Calculated properties

With HSEsol, we obtain for the (010) surface of marcasite-type FeSe2 (space group Pnnm) (11.6 Å film) (remark: doubtful) a computed minimum direct band gap of 1.156 eV.
Calculations on trigonal Cd3SSeTe(11-20) (space group P3m1) (film thickness 6.6 Å) with HSE06 yield a computed minimum direct band gap of 2.319 eV.
With SCAN, we obtain for a LiBiSeTe(100) slab (space group Pmn2$_1$, no. 31) (slab thickness = 4.5 Å) a computed minimum direct band gap of 1.380 eV.
Calculations on a CSi$_3$(11$\bar{2}$0) slab (space group P3m1, no. 156) (slab thickness = 6.7 Å) with LDA (remark: doubtful: the gap is so narrow that the bands may be crossed or inverted) yield a computed minimum direct band gap of 0.489 eV.
As measured, bulk SiO2 (P42/mnm) has an optical gap of 8.75 eV (single crystal, 290 K, optical absorption threshold). With HSE06, we obtain for a (010)-oriented surface of SiO$_2$ (silicon dioxide) (space group Pna2$_1$, no. 33) (slab thickness = 10.6 Å) a computed minimum direct band gap of 5.525 eV.
Calculations on an In$_2$AlP$_3$(11$\bar{2}$0) slab (space group P3m1, no. 156) (slab thickness = 4.1 Å) with HSE06 yield a computed minimum direct band gap of 2.862 eV.
With PBE, we obtain for phase III potassium nitrate a computed minimum direct band gap of 2.969 eV.
In experiments on GaAlO3 (alloy, R-3c), the band gap is 6.45 eV (film, XPS energy-loss onset). Calculations on a monoclinic GaAlO$_3$(001) slab (slab thickness = 5.6 Å) with PBE yield a computed minimum direct band gap of 2.145 eV.